Computed values

formula; symmetry; case; theory; remark; result; measured
EuPt2; Fd-3m; Co_Pt defect, sublattice concentration 1/16; SevenNet-l3i5 (machine-learned potential); -; substitution energy 1.22 eV; -
FeNi7; I4/mmm; -; r2SCAN meta-GGA; doubtful: the average over energy may be far from the value at the Fermi level itself, and can even change the other way; DOS spin polarization near EF -68.90 %; -
CaHgI2; R-3m; (11-20) face, 15.4 Å thick layer; N12; -; electron affinity χ 2.33 eV; -
HfTi2VSi8; P1; neutral vanadium on the Si site (next to 2 Hf, 2 Si, 2 Ti and 2 V), cell size N_atoms = 36; r²SCAN+SOC; -; N(E) within ~0.4 eV of EF 0.368 states/eV per atom; -
Co5Ni2Ge4; P3m1; Ga_Co defect (next to 7 Co, 6 Ge and 1 Ni), sublattice concentration 1/15; PBEsol+DMFT; -; "largest persistent d-electron local moment in the paramagnet 0.873 μB; instantaneous d-shell moment (maximum over sites) 1.595 μB"; -
La6IrCoPt2; R3; Pt_i (q = 0) defect, 30-atom supercell, elemental reference states; SG4; doubtful: it includes the strain energy of another functional's geometry; defect formation energy -1.79 eV; -
Ag3Cu2Al5; Cm; -; r2SCAN meta-GGA; -; N(E) within ~0.4 eV of EF 0.249 states/eV per atom; -
AgAlSSe; I212121; Pb_Al defect, sublattice concentration 1/8; HSE06 hybrid DFT; -; "calculated widest band gap in the vicinity of the Fermi level 1.362 eV; calculated HOMO-LUMO energy gap ΔEHL 0.000 eV"; -
NbCoCuIn; F-43m; (110) face, 10.8 Å thick layer; DFT (PBEsol); -; electron work function 4.53 eV; -
ScRhGa5; P4/mmm; -; rSCAN; -; N(E) within ~0.4 eV of EF 0.282 states/eV per atom; -
PdAuBi6; R-3; Au_Pd (q = 0) defect, 32-atom supercell, elemental reference states; HSE06 hybrid DFT; doubtful: it includes the strain energy of another functional's geometry; defect formation energy 0.86 eV; -
Lu2C3N6; R32; Ge_N defect, sublattice concentration 1/18; HSE06 hybrid DFT; -; "calculated widest band gap in the vicinity of the Fermi level 1.409 eV; calculated HOMO-LUMO energy gap ΔEHL 0.965 eV; cell spin magnetic moment 1 μB; largest atomic spin magnetic moment 0.110 μB"; -
LaPtAuSi2; P4/nmm; (100) face, 6.5 Å thick layer; HISS+SOC; -; calculated band gap 0.00 eV; -
YLuN2; P-3m1; S_N defect (next to 6 Y), 16.7% S doping; HSE06 hybrid DFT; -; "calculated widest band gap in the vicinity of the Fermi level 1.012 eV; calculated HOMO-LUMO energy gap ΔEHL 0.000 eV"; -
Cs6Ag3AuI2; C2; -; HSE06 hybrid DFT; -; ΔH_mix relative to Cs3Au2I (C2/c) and Cs3Ag2I (C2/c) 0.714 meV/atom; -
Ir3Co4; R-3m; (11-20) face, 5.2 Å thick layer; DFT (PBEsol); -; E_surf 2.98 J/m²; -
BaZrNb2O8; P-3m1; -; SCAN; -; calculated band gap 4.63 eV; -
FeNi5; P4/mmm; -; PET-OMat-S (machine-learned potential); -; lowest q = 0 optical phonon frequency ν_opt (minus sign if imaginary) 108.3 cm-1; -
SrMgSi; Pnma; (100) face, 11.6 Å thick layer; TASK; -; ionisation energy 4.07 eV; -
BaZrN2; P4/nmm; -; HSE12s; -; calculated band gap 2.19 eV; band gap 1.97 eV (polycrystal, optical absorption edge)
SrMoN3; P1; vanadium-for-Mo substitution (site 1 of 2), sublattice concentration 1/6; DFT (PBEsol); -; "cell spin magnetic moment 1 μB; largest atomic spin magnetic moment 0.185 μB"; -
Sr2MgP2; Cmc21; -; DD-r²SCANH; -; calculated band gap 2.27 eV; -
TiTaAl2C4; C2/m; -; PET-OMat-S (machine-learned potential); -; compression modulus 211 GPa; -
TiMnSb; P4/nmm; -; r2SCAN meta-GGA; -; "lattice parameter a 4.122 Å; length of lattice vector c 6.059 Å; density 7.244 g/cm3; nearest-neighbor distance averaged over all atoms 2.567 Å; min. internuclear distance 2.535 Å"; -
Ca3CuN2O; P4/mmm; (110) face, 4.9 Å thick layer; HISS; -; calculated band gap 0.00 eV; -
Mg3MnO4; Pmmm; F_O defect (site 1 of 3), sublattice concentration 1/16; TASK; doubtful; "cell spin magnetic moment 0.048 μB; largest atomic spin magnetic moment 4.509 μB"; -
Zr6AuSn; Pm-3; Bi substituting for Sn, 1 in 4; HSE06 hybrid DFT; -; N(E) within ~0.4 eV of EF 0.602 states/eV per atom; -
Sr2CdPAs; Cmc21; -; r2SCAN meta-GGA; -; "density 4.643 g/cm3; nearest-neighbor distance averaged over all atoms 2.830 Å; lattice parameter a 4.394 Å; cell length b 16.67 Å; length of lattice vector c 7.686 Å; average distance between Cd and its 3 nearest neighbours 2.697 Å"; -
Sn6S2SeTe3; C2/m; Po_Te defect (site 2 of 2), sublattice concentration 1/9; DFT (PBEsol); -; substitution energy 0.36 eV; -
BaMgAu; P4/nmm; (101) face, 15.9 Å thick layer; r2SCAN meta-GGA; -; "nearest-neighbor distance averaged over all atoms 2.950 Å; slab thickness d between the centres of the outermost atoms 14.90 Å; min. internuclear distance 2.641 Å"; -
silver tetrathiophosphate (Ag3PS4); Pmn21; Sn_Ag defect (site 1 of 2), sublattice concentration 1/12; r²SCAN-L; doubtful: it includes the strain energy of another functional's geometry; substitution energy 0.79 eV; -
MgZn5Te6; P3m1; Au_Zn defect (site 2 of 5), sublattice concentration 1/15; DFT-LDA; doubtful; "cell spin magnetic moment 0.000 μB; largest atomic spin magnetic moment 0.000 μB"; -